Calculated properties

compound; space group; case; measured; method; result
Nowotny–Juza lithium zinc phosphide; -; neutral Zn vacancy; -; r²SCAN; change of the net moment by a vacancy 0.00 μB
Cs₂GeTe₄; Pnma, No. 62; -; -; r²SCAN+rVV10; energy of formation -0.72 eV per atom
SrIr2O6; Pnma; (010) surface; -; r²SCAN; surface energy 1.11 J/m²
TiBe₂ (titanium diberyllide); P6/mmm, No. 191; (101̄1)-oriented surface; -; r²SCAN+rVV10; surface energy 2.36 J/m²
Be₁₆Si₁₆As₁₆P₁₅N; P1, No. 1; -; -; r²SCANh; volume 17.3 Å³ per atom
BaCdO₂; Pnma, No. 62; neutral Cd vacancy; -; r²SCAN; change of the net moment by a vacancy 1.3 μB
CaMgAg; Pnma; (210) surface; -; r²SCAN+rVV10; surface energy 0.84 J/m²
BaAu₂SiSe₄; I222, No. 23; -; -; r²SCAN+rVV10; bulk modulus 35 GPa
BaCu8Si4; I4/mcm; -; -; r²SCAN; net moment 0.00 μB per atom
ScAl₁₅Si₈Se₈; C2, No. 5; -; -; r²SCANh; energy of formation -0.40 eV per atom
ilmenite-type zinc metagermanate; -; -; -; r²SCAN, for its lowest face; "surface energy 0.62 J/m²; ionisation energy of the face 6.73 eV"
RuAsTe; P2₁/c, No. 14; -; density 8.58 g/cm³ (arsenopyrite type, 298 K, X-ray density); r²SCAN+rVV10; "density 8.52 g/cm³; energy above competing phases -51 meV/atom; cohesive energy 4.58 eV/atom"
Pt₅Cu₄Ge; P4/m, No. 83; -; -; r²SCAN; "density 15.81 g/cm³; energy above competing phases 9 meV/atom; cohesive energy 5.04 eV/atom; states at Fermi level 0.36 per eV per atom"
LaInS₃(001); Pnma, No. 62; -; -; r²SCAN; ionization potential 6.46 eV
Ba5(AsO4)3F; P63/m; -; -; r²SCAN+rVV10; net moment 0.00 μB per atom
Ba(BrO₃)₂·H₂O; C2/c, No. 15; -; formation enthalpy -243.84 kcal/mol for Ba(BrO3)2(H2O), or -0.88116 eV/atom (298 K); r²SCAN+rVV10; energy of formation -0.87 eV per atom
TiAl3-type TaGa₃; -; -; -; LDA; net moment 0.00 μB per atom
Ni₃O(OH)₄; P3̄m1, No. 164; -; -; r²SCAN+U+rVV10; "density 4.57 g/cm³; energy above competing phases 17 meV/atom"
Ta5Sb4; I4/m; (110) surface; -; r²SCAN; surface energy 0.77 J/m²
zinc-blende boron phosphide; -; -; density 2.9 g/cm³ (cubic, 298 K), cohesive energy 984 kJ/mol (heats of formation); r²SCAN; "density 2.97 g/cm³; energy above competing phases -294 meV/atom; cohesive energy 5.27 eV/atom"
Cu2GeTe2S; Cc; (13-1) surface; -; r²SCAN+rVV10; surface energy 0.45 J/m²
ZnInPS; R3m, No. 160; -; -; DD-r²SCANH with spin-orbit coupling; computed band gap 1.92 eV
PdAs₂O₆ (palladium metaarsenate); P3̄1m, No. 162; interstitial F atom; -; r²SCAN; "binding energy of one added F atom -2.03 eV; volume that one added F atom takes up 10.9 Å³; change of the cell's net moment with one F atom added 1 μB"
Ba₄Mo₃O₁₀; P2₁, No. 4; -; -; r²SCAN; bulk modulus 102 GPa
Ag₂InAlSe₄; I4̄, No. 82; -; -; HSE06; energy of formation -0.66 eV per atom
Sc₅Te₈(111̄); C2/m, No. 12; -; -; r²SCAN; "adsorption energy of H by r2SCAN -0.11 eV; adsorption energy of NH2 by r2SCAN -0.13 eV; adsorption energy of H less that of NH2 by r2SCAN 0.02 eV"
Ra2SiS4; Pnma; -; -; r²SCAN; net moment 0.00 μB per atom
InGa3N4; P-43m; (110) surface; -; r²SCAN; surface energy 1.79 J/m²
Y4ScPd2Cd; I4/mcm; -; -; r²SCAN; "density 5.95 g/cm³; cohesive energy 4.27 eV/atom; states at Fermi level 1.057 per eV per atom"
Mg₂ScSbO₆; R3, No. 146; -; -; a hybrid's calculation of manganese's light (HSE06 ΔSCF on r²SCAN+U's structure, scaled to measurement); energy of Mn²⁺'s emission 1.774 eV
CaZr₄O₉; C2/m, No. 12; -; -; HSE06 with spin-orbit coupling where it matters, over all directions; mean electron mass 1.32 electron masses
ScPtIn; P6̄2m, No. 189; -; -; r²SCAN; computed band gap 0.00 eV